Calculated properties

GGA-PBE predicts that a sheet of GaSe (-3% uniaxial strain in its plane, at right angles to a shortest lattice vector) has an EA of 3.81 eV.
rigid-ion Morse (force field) gives gamma-Ca2O4Si (space group Pnma) (-1% biaxial strain in the (100) plane) a strain energy of 1.419 meV/atom and a mean biaxial stress (tension positive) of -1.652 GPa.
GGA-PBE gives cubic O3SrTi (space group Pm-3m) (at 4.5 GPa) an average electron effective mass of 0.55 m_0. As measured, O3SrTi (Pm-3m) has an electron mass of 1.5 mₑ (a cyclotron mass, at a low temperature, by quantum oscillations, on electron-doped single crystals).
GGA-PBE predicts that BeCrEr3S7 (space group P63) has a ΔH_f of -1.87 eV per atom.
optB88-vdW predicts that ordered MoS1.5Se0.5 (space group P3m1) has an atomic volume of 19.2 Å³/atom.
SevenNet-l3i5 (machine-learned potential) predicts that ordered IrGe0.125Si0.875 (space group R3) has a ΔH_f of -0.55 eV per atom.
GGA-PBEsol predicts that O2SnSr (space group P21/m) has a min. Sn–1NN distance of 2.039 Å and a maximum first-shell Sn–neighbour separation r_max of 2.258 Å.
PBE0@PBE gives O4SiZr (space group P321) a theoretical bandgap of 7.13 eV. Experimentally, O4SiZr (body-centred tetragonal, I41/amd) has a band gap of 6.5 eV (approximate).
PBE+D3(BJ) predicts that ordered Cd0.875Zn0.125Te (space group P3m1) has a hole effective mass (harmonic mean over directions) of 0.178 m_0.
GGA-PBEsol predicts that TaNb2N3 (space group Cmmm) has an a-axis lattice constant of 4.376 Å, a b-axis lattice constant of 13.14 Å, a c of 4.375 Å, a theoretical density of 10.79 g/cm^3 and a mean nearest-neighbour distance of 2.173 Å.
GGA-PBEsol gives Na4O5Te (space group P-1) (+3.6% biaxial strain in the (001) plane, other dimensions held) a strain energy of 11.88 meV/atom and a mean biaxial stress (tension positive) of 4.140 GPa.
LDA predicts that AgCuNi4Sn2 (space group R-3m) (+0.8% uniaxial strain along [1-100]) has a density of states within about 0.2 eV of the Fermi energy of 0.564 states/eV per atom.